First-principles data

With r²SCAN+rVV10, we obtain for monoclinic In2S5 in C2/m a net spin moment of 0.00 μ_B/atom.

Calculations on the tetragonal Ni5Cu4 (301) surface in I4/mmm (slab: large) with r²SCAN yield a r2SCAN-calculated adsorption energy E_ads for COOH of -1.44 eV, a r2SCAN-calculated adsorption energy E_ads for HCOO of -1.85 eV and a r²SCAN relative adsorption energy ΔΔE_ads(COOH − HCOO) of 0.41 eV.

Calculations on cubic Li13P4N10Br3 in Fm-3m with HSE yield a mean atomic volume of 11.4 Å³/atom. In experiments on it, the volume is 11.70 Å³/atom (298 K, diffraction).

Calculations on the triclinic Cs8Hg7RuH8F48 (11-1) surface in P1 with r²SCAN (remark: perhaps lowered by a distortion) yield a surface formation energy of 0.17 J/m^2.

With rev-vdW-DF2, we obtain for hexagonal CsTbS2 in P63/mmc a ΔHf of -1.97 eV atom⁻¹.

With r²SCAN+rVV10, we obtain for tetragonal AgPb4O4Cl in P4/n a mass density of 8.27 g/cc, a decomposition energy (negative if stable) of 11 meV/atom and an E_coh per atom of 3.99 eV atom⁻¹.

Calculations on SrBi2O6 in P-31m with r²SCAN yield a mass density of 6.92 g/cc, a decomposition energy (negative if stable) of 21 meV/atom and an E_coh per atom of 4.09 eV atom⁻¹.

With r²SCAN, we obtain for hexagonal HfWSi in P-62m a ΔHf of -0.54 eV atom⁻¹.

With HSE, we obtain for tetragonal SrCrF4 in I4/mcm a computed band gap of 4.30 eV.

Calculations on rhombohedral Hf2CN in R-3m with r²SCAN yield a mean atomic volume of 12.0 Å³/atom.

With r²SCAN, we obtain for rhombohedral Sr2SeS in R-3m a net spin moment of 0.00 μ_B/atom.

Calculations on orthorhombic HfTi4N6 in Cmcm with r²SCAN yield a ΔHf of -1.83 eV atom⁻¹.

Calculations on orthorhombic Mg2Pd2Si in Immm with r²SCAN yield a mean atomic volume of 17.0 Å³/atom.

Calculations on triclinic Ag8Mg3Ga4NbF28 in P1 with r²SCAN yield a mass density of 5.31 g/cc, a decomposition energy (negative if stable) of 91 meV/atom and an E_coh per atom of 4.10 eV atom⁻¹.

With the study of a defect (r²SCAN, against HSE06's band edges), we obtain for S_{i} in triclinic FeGeSi30 in P1 a formation energy of the defect with the Fermi level at mid-gap, under growth conditions that favour it of 1.96 eV.

Calculations on alpha-lead dioxide in Pbcn with r²SCAN+rVV10 yield a net spin moment of 0.00 μ_B/atom.

Calculations on rhombohedral YZnPO in R-3m with r²SCAN yield a mass density of 5.09 g/cc, a decomposition energy (negative if stable) of -39 meV/atom and an E_coh per atom of 5.04 eV atom⁻¹.

With r²SCAN, we obtain for monoclinic NiIrO4 in P2/c a ΔHf of -0.91 eV atom⁻¹.

Calculations on the spinel zinc orthostannate (110) surface with r²SCAN yield an ionisation energy of 6.38 eV. In the lab, Zn2SnO4 (Fd-3m) shows an ionisation energy of 7.94 eV.

With r²SCAN+rVV10, we obtain for the tetragonal ScZr2Sb (210) surface in P42/mmc a workfunction of 3.69 eV.

With r²SCAN+rVV10, we obtain for tetragonal KNa2CuO2 in I4mm a single-particle level of the hole polaron measured from the VBM of 1.21 eV and a hole self-trapping energy of 0.482 eV.

With r²SCAN, we obtain for hexagonal Hf2GaC in P63/mmc an elongation of the Wulff shape of 1.16, a flatness of the equilibrium crystal habit of 1, a Wulff area fraction of the main facet family of 41.1 %, a mean specific surface energy of the Wulff polyhedron of 2.12 J/m^2, a formation energy of a 5-nanometer particle of -0.572 eV atom⁻¹ and a Wulff shape sphericity Ψ of 0.94.

Calculations on the tetragonal Ca4N2S (211) surface in I41/amd with r²SCAN+rVV10 yield a surface formation energy of 0.96 J/m^2.

With r²SCAN, we obtain for the orthorhombic WMoC2 (010) surface in Pmm2 a surface formation energy of 3.79 J/m^2.